* Bi3ScSe3Te3 in R3m: optPBE-vdW volume 32 Å³ per atom
* W2Nb in Cmmm: HSE06 volume 16 Å³ per atom
* AuSn in P2_1/m: optPBE-vdW formation energy -0.2 eV per atom; vs observed: AuSn (P63/mmc): formation enthalpy = -30.8 kJ/mol, or -0.1596 eV/atom (solution calorimetry)
* PbCl2 in Fm-3m: r2SCAN formation energy -1.4 eV per atom; vs observed: PbCl2 (C23, Pnma): formation enthalpy = -359.4 kJ/mol (298.15 K)
* AgAlO2 in I-42d: B1WC theoretical smallest direct gap 2.367 eV
* Ba2Ni in R-3m: HSE06 theoretical band gap 0.0 eV
* V5Mo in Cmmm: PET-OMat-S (machine-learned potential) volume 14 Å³ per atom
* Nb2Au in P-1: HISS theoretical band gap 0.0 eV
* Si3C in Imm2: Tersoff (force field) volume 14 Å³ per atom
* ZnSeF in C2, +1.6% biaxial strain in the (001) plane: r2SCAN (remark: without LO-TO splitting) highest zone-center phonon 504 cm⁻¹
* Mn2FeGa in F-43m, -3% biaxial strain in the (001) plane: LDA (remark: doubtful) density of states within about 0.2 eV of the Fermi level 1.009 states/eV per atom, mean Fermi velocity 1.353 10⁵ m/s, spin polarisation near the Fermi level 76.56 %, largest spin moment on one atom 2.562 μB
* BiSbOS2 in P4/nmm, +1.5% biaxial strain in the (001) plane: rVV10 (remark: without LO-TO splitting) highest zone-center phonon 448 cm⁻¹
* TiGe2 in P6_222: r2SCAN volume 16 Å³ per atom; vs observed: TiGe2 (Fddd): volume = 15.97 Å³/atom (diffraction)
* LiBa4CuC2O10 in I-42m, +1.5% uniaxial strain along [100], other dimensions held: PET-OMAD-S+D3(BJ) (machine-learned potential) (remark: without LO-TO splitting) highest zone-center phonon 1427 cm⁻¹
* SnB2O3Br2 in P31m: RS-DDH+SOC theoretical band gap 1.3 eV
* NbAgCo3Ni in R3m: BEEF-vdW magnetic moment 0.5 μB per atom